Computed values

According to SCAN, a W_Si[0] center (site 3 of 4) in ordered W₀.₇₅Mo₀.₂₅Si₂ (P2/m) (vs. pure elements, 24 atoms/cell) (remark: doubtful: it includes the strain energy of another functional's geometry) has a defect formation energy of 3.79 eV.

According to r2SCAN, a V_As[0] center (next to 1 Ga and 3 In) in ordered In₀.₅Ga₀.₅As (R3m) (supercell size: 32 atoms) (remark: doubtful) has a net spin magnetization integrated over the cell of 0.333 μB and a maximum local spin moment of 0.022 μB.

According to PBE, ordered AlAs₀.₅Sb₀.₅(112̄0) (R3m) (6.3 Å slab) has a VBM depth below vacuum of 5.06 eV.

Experiment gives bulk ZrSSe (alloy, P-3m1) a band gap of 1.32 eV (optical absorption). At the rSCAN level, an ultrathin sheet of ZrSSe (P3m1) (layer count 1) shows a computed bandgap energy of 0.91 eV.

According to PBEsol, a neutral H interstitial in TiGeSi (Fdd2) (36-atom cell, from the pure elements) has a defect formation energy of 0.25 eV.

At the PBE level, RuFe₂Ni(110) (P4/mmm) (4.2 Å slab) shows an average DOS within approximately ±0.2 eV of the Fermi level of 1.364 states/eV per atom, a DOS spin polarization near EF of 9.40 % and a maximum local spin moment of 2.965 μB.

At the RPBE level, tungsten dinitride (P6̄m2) shows an incompressibility of 348 GPa.

According to PBE, WMoSi4 (C2/m) (remark: doubtful: it includes the strain energy of another functional's geometry) has an enthalpy of formation of -0.40 eV per atom.

According to SevenNet-l3i5 (machine-learned potential), ordered Na₀.₂₅Li₀.₇₅NbO₃ (R3) has an enthalpy of formation of -2.45 eV per atom.

At the PBEsol level, a V_O[0] center (site 1 of 4) in ScInSi₂O₇ (C2) (vs. pure elements, 33 atoms/cell) shows a defect formation energy of 5.77 eV.

At the PBE level, a V_Fe[0] center (next to 12 Fe) in MnFe₃ (P6̄m2) (supercell size: 36 atoms) shows an average DOS within approximately ±0.4 eV of the Fermi level of 1.345 states/eV per atom.

At the PBE level, Ni₂Cu₃(101̄1) (R3̄m) (4.4 Å slab) shows a γ_surf of 1.88 J m-2.

According to PBE+D3(BJ), a sheet of InSb3Te6 (Pm) (1 layer) (remark: doubtful) has a VBM depth below vacuum of 4.87 eV.

According to MACE-MPA-0+D3(BJ) (machine-learned potential), Ga₅AlAs₆ (C222) has a Voigt–Reuss–Hill shear modulus of 36.45 GPa, a polycrystalline Young's modulus (Hill) of 94.29 GPa, a highest Γ-point phonon frequency of the simulation cell of 348.6 cm⁻¹, a ν (Hill average) of 0.293, a Vickers hardness predicted by an empirical model of 5.503 GPa and a longitudinal wave velocity of the polycrystalline aggregate of 4.994 km/s.

At the PBEsol level, a Si_C center (next to 4 Nb and 2 Ta) in ordered Ta₁.₅Nb₁.₅CN₂ (Cm) (x_Si = 25%) shows a lattice parameter a of 12.23 angstrom, a unit-cell edge length b of 3.045 angstrom, a length of lattice vector c of 7.621 angstrom, an average of the 6 shortest interatomic distances from the doping site of 2.363 angstrom and a change in average atomic volume of 4.381 %.

At the PBE+D3(BJ) level, BiSb₃STeSe₄ (Cm) shows a Te–neighbour distance averaged over the 2 closest atoms of 2.873 angstrom and a Se–neighbour distance averaged over the 2 closest atoms of 2.801 angstrom.